terbium iridium iodide (Tb6IrI10) in P-1
functional: r2SCAN+rVV10
conduction-band density of states effective mass: 2.79 mₑ
hole DOS mass: 2.15 mₑ
smallest splitting between the lowest and next conduction bands near the conduction band minimum: 0.72 eV
lightest principal electron mass: 1.81 mₑ
electron effective mass in the heaviest direction: 8.62 mₑ
abs(Ec↑ − Ec↓): 0.73 eV

potassium sodium bismuth telluride (KNa2BiTe3) in P213
functional: r2SCAN+rVV10
ρ: 4.80 g cm⁻³
energy above the lowest-energy combination of other phases: 42 meV atom⁻¹
cohesive energy per atom: 2.74 eV per atom

silver titanium niobium oxide (Ag4TiNb3O12) in R3c
functional: r2SCAN meta-GGA
heat of formation: -2.03 eV per atom

Hf2Hg2B3 in P-3m1
functional: r2SCAN meta-GGA
heat of formation: -0.68 eV per atom

NaLa(O2)2 in P-1
functional: HSE06 hybrid DFT
calculated bandgap energy: 5.28 eV

lead hafnium oxide (PbHf2O6) in Pbcn
functional: HSE06 hybrid DFT
calculated Eg (direct): 3.71 eV
bandgap calculated with spin–orbit coupling (SOC): 3.69 eV

K4Nb12O19 in I4/mmm
functional: r2SCAN meta-GGA
G: 78 GPa
elastic modulus: 199 GPa

bismuth indium selenide (Bi2In13Se21) in R-3
functional: r2SCAN+rVV10
magnetic moment per atom: 0.00 μB per atom

copper vanadium molybdenum sulfide (CuVMoS4) in P21/c
functional: HSE06 hybrid DFT
calculated Eg (direct): 1.23 eV

Sc2CO in R-3m
functional: r2SCAN meta-GGA
heat of formation: -2.11 eV per atom

2H-VS2 in P63/mmc
functional: r2SCAN+rVV10
volume per atom: 17.6 A^3/atom

SmRuGe in I4/mmm, (001) surface
functional: r2SCAN meta-GGA
work function Φ: 2.93 eV

α-WB in I41/amd
functional: DFT (PBEsol)
bulk modulus B0: 362 GPa
lab value: bulk modulus 381 GPa (powder, radial X-ray diffraction in a diamond anvil cell to 36 GPa)

Ca2MgTeSe2 in Immm, (130) surface plane
functional: r2SCAN+rVV10
IP: 4.92 eV

tantalum platinum tin germanide (Ta4Pt5Sn4Ge) in I-4
functional: r2SCAN meta-GGA
ρ: 12.66 g cm⁻³
energy above the lowest-energy combination of other phases: 36 meV atom⁻¹
cohesive energy per atom: 6.01 eV per atom

monoclinic HfO2 in P21/c
functional: r2SCAN+rVV10
volume per atom: 11.4 A^3/atom
lab value: volume 11.53 Å³/atom (diffraction)

CdIn2GeN4 in I-42m
functional: r2SCAN meta-GGA
E_surf of the energetically most favourable (001) termination: 1.21 J m⁻²

CsNaSr6Nb16O32 in Pm
functional: r2SCAN meta-GGA
ρ: 5.79 g cm⁻³
energy above the lowest-energy combination of other phases: 24 meV atom⁻¹
cohesive energy per atom: 6.48 eV per atom
total density of states (TDOS) at EF: 0.11 per eV per atom

Ge2MoO6 in P21/c, (111) surface plane
functional: r2SCAN+U
surface energy γ: 1.17 J m⁻²

lithium strontium bismuth telluride (LiSr4BiTe3) in Pnma
functional: r2SCAN+rVV10
ρ: 5.04 g cm⁻³
energy above the lowest-energy combination of other phases: 39 meV atom⁻¹
cohesive energy per atom: 3.81 eV per atom

Ba6Cm2Mo3O18 in P-1
functional: r2SCAN+U
remark: the magnetic order is undecided
largest atomic magnetic moment: 6.25 μ_B
μ0M: 0.36 T
energy of the lowest non-ferromagnetic order relative to the ferromagnetic state: 0.0 meV per magnetic atom

Cu16SnSi7O24 in P1
functional: B3LYP
heat of formation: -1.62 eV per atom

lanthanum ruthenium silicide (LaRuSi3) in I4mm
functional: r2SCAN meta-GGA
mean E_vac for a set of vacancies: 2.02 eV

Ag13Cu10Te3I21 in Pmm2
functional: r2SCAN+rVV10
calculated bandgap energy: 0.00 eV

Rb4Y2ZnHfO8 in Cmce
functional: r2SCAN+rVV10
magnetic moment per atom: 0.00 μB per atom

Pd29Tl7 intermetallic in Pmm2
functional: r2SCAN meta-GGA
volume per atom: 16.2 A^3/atom

Ag4Be8Si3O16 in P-3m1
functional: HSE06 hybrid DFT
calculated Eg (direct): 3.11 eV
bandgap calculated with spin–orbit coupling (SOC): 3.10 eV
ρ: 5.13 g cm⁻³
energy above the lowest-energy combination of other phases: 172 meV atom⁻¹

bismuth selenide (Bi2Se3) in P63mc
functional: rev-vdW-DF2
magnetic moment per atom: 0.00 μB per atom

gold indium sulfide (AuInS2) in R-3m
functional: r2SCAN meta-GGA
volume per atom: 19.6 A^3/atom

Zn4Po3Se in I-42m, (001) surface plane
functional: r2SCAN meta-GGA
surface energy γ: 0.36 J m⁻²

cesium aluminum oxide (Cs3Al11O18) in P-3m1
functional: r2SCAN+rVV10
magnetic moment per atom: 0.00 μB per atom

BN in R3m
functional: HSE06 hybrid DFT
calculated bandgap energy: 7.01 eV
lab value: BN (hexagonal layered, P63/mmc): band gap 6.08 eV (two-photon excitation spectroscopy)